Cs2Al2As2S in C2/m, at 2 GPa by hybrid DFT (HSE06) (remark: without LO-TO splitting) → highest phonon wavenumber at q = 0 (without LO–TO splitting) 432 cm⁻¹
BeZn4S3Te2 in R3m, no. 160, +2% biaxial (10-10) strain at constant perpendicular cell length by hybrid DFT (HSE06) → frequency of the lowest Γ-point optical mode (negative values denote imaginary frequencies) 36.92 cm⁻¹
MgScZr2 in P4mm, no. 99 by MACE-MPA-0 (machine-learned potential) (remark: without LO-TO splitting) → highest phonon wavenumber at q = 0 (without LO–TO splitting) 211 cm⁻¹
LaYNi4In2 in P-6m2 by hybrid DFT (HSE06) → V/N 19 Å^3/atom
fluorite cadmium fluoride in Fm-3m, no. 225 by GW (G0W0@HSE06) → computed smallest valence-to-conduction band gap at the same k-point 7.243 eV [experimental value: smallest direct gap 8.7 eV]
LiZnP in F-43m, -3% biaxial strain in the (111) plane, other dimensions held by DD-RSH-CAM → computed energy band gap 1.8 eV [experimental value: unstrained LiZnP (F-43m): band gap 2.04 eV (direct)]
YAlF6 in Fm-3m, no. 225 by BLYP → static k value 6
CsCoS2 in Immm, no. 71, [001] axis strained uniaxially by -1.2% by MACE-MPA-0 (machine-learned potential) (remark: doubtful: it relaxed to a cell whose proportions differ from the given one's by over 8%) → strain energy per atom 0.166 meV per atom, uniaxial tensile stress (negative in compression) -0.150 GPa
MgAu2Ga in P4/mmm, no. 123 by hybrid DFT (HSE06) (remark: without LO-TO splitting) → highest phonon wavenumber at q = 0 (without LO–TO splitting) 229 cm⁻¹
ordered Zr2BSn0.5Ge0.5 in P-6m2, no. 187 by HSEsol → computed energy band gap 0.0 eV
Ba2SrIn2P4 in C2/m, no. 12 by DFT (r2SCAN) → hole effective mass (harmonic mean over directions) 0.736 m₀, highest Γ-point phonon frequency of the simulation cell 314.0 cm⁻¹
Y2IrGa3 in Cm, no. 8 by DFT (r2SCAN) → formation energy from the elements -0.8 eV per atom
AlSiP in R3m by DFT-PBEsol (remark: without LO-TO splitting) → highest phonon wavenumber at q = 0 (without LO–TO splitting) 491 cm⁻¹
TlInSeI6 in I-4, no. 82 by DFT (r2SCAN) (remark: without LO-TO splitting) → highest phonon wavenumber at q = 0 (without LO–TO splitting) 172 cm⁻¹
NaMoAl2F6 in Fm-3m, no. 225, keeping the NaMoTl2F6 lattice by hybrid DFT (HSE06) → mean nearest-neighbor separation 2.285 angstrom, mean distance between the aluminum site and the 12 closest atoms 3.083 angstrom
ordered In0.6Ga0.4As in R3m, no. 160 by DFT (r2SCAN) (remark: without LO-TO splitting) → highest phonon wavenumber at q = 0 (without LO–TO splitting) 262 cm⁻¹ [experimental value: In0.6Ga0.4As (alloy, F-43m): highest zone-centre phonon 255 cm⁻¹ (far-infrared reflectivity)]
PdMnO2 in R-3m, no. 166 by DFT-PBEsol (remark: doubtful) → V/N 10 Å^3/atom
MoGeAs in P4/nmm, no. 129 by MS0 → formation energy from the elements -0.1 eV per atom
NaAuTe in F-43m by PET-MAD-S 1.6 (machine-learned potential) → shear modulus (VRH average) 19.09 GPa, aggregate Young's modulus Y (VRH) 49.61 GPa, single-crystal elastic constant C11 62.67 GPa, single-crystal elastic constant C12 30.55 GPa, single-crystal elastic constant C44 21.42 GPa, VRH Poisson's ratio 0.300
Rb2NaInI4 in P2/m, no. 10, under biaxial strain of +1.5% in the (100) plane by PBE0 → computed smallest valence-to-conduction band gap at the same k-point 4.275 eV
Ti4GaB2S in P-6m2 by hybrid DFT (HSE06) → N(E) within ~0.2 eV of EF 0.351 states/eV per atom
V2Ru in I4/mmm, no. 139 by DFT (LDA) (remark: without LO-TO splitting) → highest phonon wavenumber at q = 0 (without LO–TO splitting) 357 cm⁻¹
Ni2Ge in P63/mmc by optPBE-vdW → frequency of the lowest Γ-point optical mode (negative values denote imaginary frequencies) 90.25 cm⁻¹
BeCdHgS3 in P3m1, no. 156 by DFT-PBEsol → V/N 21 Å^3/atom